Formula & Space group & Functional & Remark & Result & measured \\
\hline
orthorhombic STO & Ima2 & HSE06 hybrid DFT & - & computed minimum direct band gap 3.48 eV & SrTiO3 (cubic perovskite, Pm-3m): smallest direct gap = 3.77 eV (single crystal, 300 K, spectroscopic ellipsometry) \\
PrPd2H2 & P6/mmm & r2SCAN meta-GGA & 4f moments left out & total magnetic moment per atom 0.00 Bohr magnetons per atom & - \\